Calculated properties

Compound & Symmetry & System & Functional & ab-plane electron-phonon resistivity at 300 K [μΩ-cm] & Phonon contribution to the c-axis resistivity at 300 K [μΩ-cm] & λe-ph & Electron MFP at 300 K [nm] & observed \\
\hline
ZrTi₂Ru₃ & P4/mmm & - & r²SCAN & 6.746 & 7.687 & 0.153 & 29.71 & - \\
ZrVB₄ & P6/mmm & in the TaVB₄ lattice & GGA-PBEsol & 6.195 & 8.400 & 0.303 & 14.75 & - \\
Ti₂Ta₂N₃ & I4/mmm & - & r²SCAN & 39.13 & 50.41 & 0.804 & 3.054 & - \\
Zr₂Cu₂GeSiP₂ & P4̄m2 & - & r²SCAN & 12.59 & 37.28 & 0.144 & 22.64 & - \\
WIrCu & P4/nmm & in the RuIrCu lattice & r²SCAN & 9.950 & 24.84 & 0.395 & 6.512 & - \\
CaPt₆B₂ & P6/mmm & - & GGA-PBEsol & 8.081 & 6.871 & 0.200 & 18.62 & - \\
MoN & P63/mmc & at 3 GPa & GGA-PBEsol & 10.68 & 41.30 & 0.619 & 5.647 & - \\
WMoC₂ & P6̄ & - & r²SCAN & 20.12 & 30.69 & 0.271 & 10.42 & - \\
LuNi₂B₂C & I4/mmm & under uniaxial strain of +1.5% in the [001] direction, other dimensions fixed & r²SCAN & 47.72 & 47.45 & 1.272 & 2.631 & unstrained LuNi2B2C (I4/mmm): resistivity 46.8 μΩ cm (single crystal, in the basal plane, 295 K, in-plane resistivity), resistivity 47 μΩ cm (single crystal, 300 K), electron–phonon coupling constant 1.14 (single crystal, by McMillan's formula, from Tc and the Debye temperature) \\
Mg₂Y₃Ag & P4/mmm & in the Mg₂Sc₃Ag lattice & r²SCAN & 34.47 & 52.97 & 0.338 & 4.996 & - \\
CaCuCN & P4/nmm & - & r²SCAN & 35.06 & 49.12 & 0.652 & 3.627 & - \\
Sc₃LiIn₃Si₂ & P6̄2m & - & r²SCAN & 37.09 & 37.25 & 0.369 & 6.049 & - \\
ZrPt6Al & P4/mmm & - & r²SCAN & 25.99 & 27.29 & 0.262 & 7.836 & - \\
BaCu₂In & R3̄m & in the BaPt₂In lattice & GGA-PBEsol & 23.98 & 87.41 & 0.565 & 4.881 & - \\
CaZnGe & P4/nmm & - & r²SCAN & 36.67 & 513.4 & 0.235 & 11.78 & - \\
TaSiAs & P4/nmm & - & GGA-PBEsol & 39.79 & 33.55 & 0.234 & 9.144 & TaSiAs (P4/nmm): resistivity 310 μΩ cm (nanostructure, 620 nm, in the basal plane, 300 K, four-terminal resistance), resistivity 154 μΩ cm (nanostructure, 255 nm, 300 K, four-terminal resistance) \\
PtPdCu₆ & P4/mmm & in the PtNiCu₆ lattice & r²SCAN & 2.720 & 2.619 & 0.117 & 34.09 & - \\
Sc₃CoAl₃Si₂ & P6̄2m & - & r²SCAN & 31.31 & 29.08 & 0.225 & 9.723 & - \\
Ti₃TaSn₂ & P3̄m1 & - & r²SCAN & 96.85 & 51.50 & 0.421 & 3.055 & - \\
Ga₂NAs & P3m1 & (0001)-plane biaxial strain: -1% & r²SCAN & 34.45 & 53.80 & 0.245 & 15.62 & - \\
PdAu3 & I4/mmm & - & GGA-PBEsol & 2.118 & 1.948 & 0.106 & 49.96 & - \\
BaCd2AuZn & I4mm & - & r²SCAN & 27.42 & 34.73 & 0.696 & 5.116 & - \\
PdNiCuIn & I4̄m2 & - & r²SCAN & 5.619 & 2.737 & 0.142 & 26.38 & - \\
YRuPdSi₂ & I4̄m2 & - & r²SCAN & 29.42 & 14.55 & 0.376 & 8.197 & - \\